DFT results

When Ge$_{3}$Si$_{3}$N$_{8}$ [R3] (under uniaxial strain of -0.75% in the [0001] direction) is calculated with PBE0@PBE, the calculated electronic band gap is 5.1 eV. We ran GFN1-xTB (tight binding) on GeSi$_{3}$ [P3m1] (+2.4% (0001) biaxial strain, out-of-plane dimension fixed) and found that its calculated electronic band gap is 0.4 eV. When BaHf$_{2}$O$_{5}$ [C2/m] is calculated with PBEsol, the calculated electronic band gap is 3.5 eV. When KLiTe [P4/nmm] is calculated with GW (G0W0 from LDA), the calculated electronic band gap is 3.7 eV. When InAl$_{2}$As$_{3}$ [P3m1] is calculated with PBE0@PBE, the calculated electronic band gap is 2.2 eV. We ran LDA on K$_{2}$LiVS$_{4}$ [Fddd] (-1% equibiaxial strain in (001)) and found that its calculated electronic band gap is 1.3 eV. We ran LDA on MoSSe [P3m1] and found that its calculated electronic band gap is 0.3 eV. In experiments on MoSSe (P3m1), the optical gap is 1.68 eV (film, 1 layer, photoluminescence). When GaAlO3 [R3m] (+2% biaxial strain in the (0001) plane, other dimensions held) is calculated with PBEsol, the calculated electronic band gap is 2.3 eV. When GaAlO3 (alloy, R-3c) is measured, the band gap is 6.45 eV (film, XPS energy-loss onset). When InAlN$_{2}$ [P3m1] (under uniaxial strain of +1.5% in the [0001] direction) is calculated with GW (G0W0 from PBE), the calculated electronic band gap is 1.2 eV. As measured, Al0.5In0.5N (alloy, wurtzite, P63mc) has an optical gap of 2.56 eV (film, sputtered on sapphire, degenerate n-type 10^20-10^21 cm-3, Burstein-Moss shifted). When WCrO6 [P4212] is calculated with PBE, the calculated electronic band gap is 0.0 eV. When Ca$_{4}$Bi$_{2}$O [I4/mmm] (uniaxial [001] strain of +3%, laterally clamped) is calculated with PBE0@PBE, the calculated electronic band gap is 2.3 eV. When In$_{2}$SbAs [P-4m2] (at 4 GPa) is calculated with LDA (VWN), the calculated electronic band gap is 0.0 eV. When InAs0.50Sb0.50 (alloy, zinc blende, F-43m) is measured, the band gap is 0.11 eV (film, 5 K, magneto-infrared transmission). When rutile HfO$_{2}$ is calculated with GW (G0W0 from PBE), the calculated electronic band gap is 5.7 eV. Experiment gives HfO2 (phase not stated) a band gap of 5.5 eV (bulk). We ran PBE on TiPt$_{3}$Si$_{3}$Ge [Pm] (under uniaxial strain of -1% in the [010] direction) and found that its calculated electronic band gap is 0.0 eV. We ran PBEsol on Hg$_{2}$SSe [Pmm2] (constrained to the Pb$_{2}$SSe lattice) and found that its calculated electronic band gap is 0.0 eV. We ran PBE on SnO$_{2}$ [P3$_{1}$21] and found that its calculated electronic band gap is 1.6 eV. In experiments on SnO2 (P42/mnm), the band gap is 3.5 eV (approximate). When AgSbPCl [Pm] (at 1.5 GPa) is calculated with PBE, the calculated electronic band gap is 0.0 eV. When Cs4NBr [P-43m] is calculated with HSE06, the calculated electronic band gap is 0.0 eV. When Ru$_{3}$Cu [P-6m2] is calculated with BLYP, the calculated electronic band gap is 0.0 eV. When Ta$_{2}$Nb$_{2}$C$_{2}$TeS [Pmm2] (under uniaxial strain of +2% in the [010] direction) is calculated with RPBE, the calculated electronic band gap is 0.0 eV. When Ta3W3N4 [P4mm] (+2.25% uniaxial strain along [001]) is calculated with WC, the calculated electronic band gap is 0.0 eV. We ran PBEsol on Ca$_{2}$TiSiO$_{6}$ [P4/mmm] (ordered P4/mmm structure with 33% unlike-atom pairs) and found that its calculated electronic band gap is 1.8 eV. When NaCdSb [Pnma] is calculated with PBEsol, the calculated electronic band gap is 0.0 eV. We ran PBE on hexagonal delafossite ScCuO$_{2}$ (+1.6% equibiaxial strain in (0001)) and found that its calculated electronic band gap is 2.4 eV. Measurements on unstrained ScCuO2 (phase not stated) find a band gap of 3.5 eV.